Calculated properties

| Crystal | Space group | experiment | Theory | Result |
|---|---|---|---|---|
| GdRu6SnB2 | P4/mmm | - | DFT (PBE) | E_f -0.15 eV atom⁻¹ |
| KLiSnTe2 | Pnma | - | r2SCAN+rVV10 | volume per atom 32.8 Å3/atom |
| TlBO2 | P-6m2 | - | hybrid DFT (HSE06) | computed direct gap Eg^dir 3.66 eV |
| CoVI5 | P-1 | - | r2SCAN+U+rVV10 | magnetic moment 0.00 μ_B/atom |
| Cs2MnS2 | Ibam | - | DFT (PBE) | E_f -1.02 eV atom⁻¹ |
| Cs2TlGaCl6 | Fm-3m | - | r2SCAN+rVV10 | E_f -1.79 eV atom⁻¹ |
| europium orthosilicate | Fddd | Eu2SiO4 (Pnma): volume 14.10 Å³/atom (diffraction) | DFT (r2SCAN) | volume per atom 14.9 Å3/atom |
| Pt5SiSb | P4/mmm | - | DFT (r2SCAN) | volume per atom 16.1 Å3/atom |
| Rh2TiGa | Fm-3m | - | DFT (r2SCAN) | volume per atom 14.1 Å3/atom |
| Cs2NaGaBr6 | Fm-3m | - | DFT (r2SCAN) | magnetic moment 0.00 μ_B/atom |
| BaSn3S4 | Pm | - | r2SCAN+rVV10 | calculated density 4.96 g/cm³; E_hull (compound itself excluded from the hull) 36 meV/atom; energy of cohesion 4.11 eV atom⁻¹ |
| ICl7 | P1 | - | rVV10 | calculated density 2.67 g/cm³ |